Q: What does HSE06@PBE give for ordered Mg0.5Zn0.5O (P-4m2, tetragonal)?
A: The calculated Eg is 3.60 eV.
Measurements on Mg0.5Zn0.5O (alloy, P63mc) find a band gap of 4.5 eV (film).

Q: What does DFT-PBEsol give for Y3CF5 (P-62m, hexagonal)?
A: The electron effective mass m* is 0.66 m_e.

Task: estimate the PET-OMat-S+D3(BJ) (machine-learned potential) result for Ga3P2As (Imm2, orthorhombic).
Answer: average volume per atom 21.0 A^3/atom

Task: estimate the SevenNet-l3i5 (machine-learned potential) result for siderite (FeCO3) (R-3c) (remark: not the ground state).
Answer: average volume per atom 10.2 A^3/atom
As measured, it has a volume of 9.75 Å³/atom (diffraction).

Q: What does PBE+D3(BJ) give for InB3N3P (Pmm2, orthorhombic)?
A: The ρ_calc is 3.605 g/cc, the mean nearest-neighbour distance is 1.586 Å, the unit-cell parameter a is 2.857 Å, the b is 6.710 Å, the c is 5.292 Å and the ⟨dNN⟩ (In site, 3-fold coordination) is 1.960 Å.

Q: What does DFT-PBEsol give for Mg2CdZn2Te5 (Imm2) (remark: without LO-TO splitting)?
A: The highest optical phonon frequency at Γ is 293 cm⁻¹.

Q: What does DFT-r2SCAN give for Na3WN3 (Cc, monoclinic) (biaxially strained by +0.5% in the (010) plane) (remark: doubtful)?
A: The directional harmonic mean hole mass ⟨1/mh*⟩⁻¹ is 3.112 m_e.

Q: What does DFT-PBEsol give for MgAg2In (Fm-3m, cubic) (same cell size and shape as LiAg2In)?
A: The calculated Eg is 0.00 eV.

Task: estimate the DFT-PBEsol result for a freestanding sheet of Au3Ga3S2Se4.
Answer: mean nearest-neighbour distance 2.389 Å, thickness between the outermost atoms 5.584 Å, unit-cell parameter a 3.872 Å, b 20.32 Å and ⟨dNN⟩ (Au site, 4-fold coordination) 2.570 Å

Task: estimate the HSE06@PBE result for KMgP (P4/nmm, tetragonal) (biaxially strained by -1.5% in the (110) plane).
Answer: calculated Eg (direct) 2.768 eV

Q: What does PET-OMat-S (machine-learned potential) give for NbFeP (F-43m, cubic)?
A: The average volume per atom is 14.4 A^3/atom.

Q: What does HSEsol give for natisite-type Li2TiSiO5 (biaxially strained by +0.75% in the (001) plane)?
A: The calculated Eg (direct) is 5.469 eV.

Q: What does DFT-PBEsol give for ScVC2 (R-3m) (+2.4% biaxial strain in the (10-10) plane)?
A: The near-Fermi-level density of states (DOS, window half-width ≈ 0.2 eV) is 0.233 states/eV per atom and the average band velocity magnitude at EF is 4.059 10⁵ m/s.

Task: estimate the PBE+D3(BJ) result for Au7Cu3 (C2, monoclinic) (biaxially strained by -1.5% in the (100) plane) (remark: doubtful: the k-mesh, or the interpolation on it, may be too coarse).
Answer: near-Fermi-level density of states (DOS, window half-width ≈ 0.2 eV) 0.300 states/eV per atom

Q: What does DFT-PBE give for ordered Sc0.75Ga0.25N (Pmmm, orthorhombic) (same cell size and shape as Sc3InN4)?
A: The mean nearest-neighbour distance is 2.269 Å and the ⟨dNN⟩ (Ga site, 6-fold coordination) is 2.271 Å.

Q: What does DFT-PBE give for YSc2N3 (C2/m, monoclinic) (C2/m ordering, 44% unlike pairs)?
A: The average volume per atom is 12.5 A^3/atom.

Q: What does DFT-PBEsol give for Au2Bi (P6_3/mmc, hexagonal) (under 1 GPa pressure)?
A: The calculated Eg is 0.00 eV.
As measured, Au2Bi (Fd-3m) at ambient pressure has a band gap of 0 eV (a metal, no gap).

Q: What does DFT-PBEsol give for MgCd4O5 (Cm) (+2% uniaxial strain along [010])?
A: The E_strain is 1.004 meV per atom and the uniaxial normal stress (compression negative) is 1.054 GPa.

Task: estimate the MACE-MPA-0 (machine-learned potential) result for SmNiFeGa2 (I-4m2, tetragonal) (remark: not the ground state).
Answer: bulk modulus K 74 GPa

Task: estimate the DFT-PBEsol result for Mn2AgTe4 (Fd-3m, cubic).
Answer: total magnetic moment per atom 0.91 Bohr magnetons per atom

Task: estimate the DFT-PBEsol result for TlScF4 (P4/mmm) (+3% uniaxial strain along [001]).
Answer: E_strain 2.914 meV per atom and uniaxial normal stress (compression negative) 1.840 GPa

Task: estimate the DFT (LDA) result for rock-salt ZnTe.
Answer: bulk modulus K 69 GPa
In the lab, ZnTe (F-43m) shows a bulk modulus of 51 GPa.

Q: What does EAM (force field) give for TiAl (P-6m2, hexagonal) (biaxially strained by -2% in the (0001) plane)?
A: The average volume per atom is 17.1 A^3/atom.

Q: What does PBE0 give for In2Ga2Al3Sb7 (I-4m2, tetragonal)?
A: The calculated Eg (direct) is 1.645 eV.

Task: estimate the DFT-PBEsol result for Ga2AlBP4 (Pm, monoclinic).
Answer: average volume per atom 17.8 A^3/atom

Q: What does DFT-PBEsol give for La4CuAlO8 (C2/m, monoclinic) (biaxially strained by -1.2% in the (010) plane)?
A: The unit-cell parameter a is 12.34 Å, the b is 5.403 Å, the c is 5.535 Å, the ρ_calc is 6.968 g/cc, the mean nearest-neighbour distance is 2.080 Å and the smallest first-neighbour distance of aluminum is 1.827 Å.

Task: estimate the DFT-PBE result for B1 NbC (biaxially strained by -4.5% in the (111) plane).
Answer: average volume per atom 10.6 A^3/atom
When unstrained NbC (Fm-3m) is measured, the volume is 11.16 Å³/atom (diffraction).

Q: What does DFT-PBEsol give for shandite Co3Sn2S2?
A: The unit-cell parameter a is 5.296 Å, the c is 12.97 Å, the ρ_calc is 7.564 g/cc, the mean nearest-neighbour distance is 2.287 Å, the smallest first-neighbour distance of sulfur is 2.142 Å and the longest S–neighbour distance in the first coordination sphere is 2.142 Å.
In the lab, it shows a = 5.37 Å (rhombohedral) and a density of 7.25 g/cm³ (rhombohedral, 298 K, calculated from X-ray cell).

Q: What does vdW-DF give for ordered Na0.5Li0.5TaO3 (R3, rhombohedral)?
A: The directional harmonic mean hole mass ⟨1/mh*⟩⁻¹ is 2.721 m_e.

Task: estimate the PET-OMAD-S (machine-learned potential) result for InGa2SbAs2 (P3m1).
Answer: stiffness matrix element C44 24.90 GPa, Hill-averaged Poisson ratio 0.279, empirical-model Hv 4.227 GPa, longitudinal wave speed cL in a polycrystal 4.079 km/s, isotropic aggregate VS 2.259 km/s and Debye characteristic temperature from elastic data 251.2 K

Task: estimate the PBE0 result for ilmenite-type MnSnO3 (under 3 GPa pressure).
Answer: max. atomic spin moment ms 4.569 μ_B

Q: What does DFT (LDA) give for BP (P-6m2, hexagonal)?
A: The near-Fermi-level density of states (DOS, window half-width ≈ 0.2 eV) is 0.300 states/eV per atom and the average band velocity magnitude at EF is 15.04 10⁵ m/s.